a Pourbaix diagram (r2SCAN+U, with tabulated energies of ions and oxides) run on RbCoO2 in P4/nmm, pH: 14 finished: Pourbaix decomposition energy at pH 14 and 1.23 V = 0.32 eV per atom, proportion of atoms other than O and H forming aqueous or gaseous species at 1.23 V and pH 14 = 50 %, Pilling–Bedworth ratio for the O-containing solids formed at pH 14 and 1.23 V = 0.5
a Pourbaix diagram (r2SCAN, with tabulated energies of ions and oxides) run on tetragonal FeRb₃O₅ in I4/mcm, #140, pH: 14 finished: Pourbaix decomposition energy at pH 14 and 1.23 V = 0.34 eV per atom, proportion of atoms other than O and H forming aqueous or gaseous species at 1.23 V and pH 14 = 75 %, Pilling–Bedworth ratio for the O-containing solids formed at pH 14 and 1.23 V = 0.1